Simulation summary

cobalt diselenide, (100) film, about 9 Å thick, with Te for the outermost Se by HSE06 hybrid DFT => calculated electronic band gap 0.00 eV
rutile chromium dioxide (100), 6.6 Å film by rev-vdW-DF2+U => calculated electronic band gap 0.00 eV
TiMn2Ga5 (100) [I4/mmm, No. 139], 7.6 Å film by HSE06 hybrid DFT => calculated electronic band gap 0.00 eV
ordered Tl2S0.5Te0.5 [P-1, No. 2] by DFT (PBEsol) => calculated electronic band gap 0.00 eV
Ni5AsTe2 [I4/mmm, No. 139], sheet, 3 layers by optB88-vdW => calculated electronic band gap 0.00 eV
SrNbB4 [Cmmm, No. 65] by PBEsol+DMFT => calculated electronic band gap 0.00 eV
WInO4 [P21/c] by DFT (PBEsol) => calculated electronic band gap 0.00 eV
tritin tetroxide [P21/c, No. 14], sheet, 1 layer by r2SCAN+rVV10 => calculated electronic band gap 3.19 eV [measured: Sn3O4 (P21/c): band gap 2.46 eV (powder, nanostructure, UV-vis diffuse reflectance)]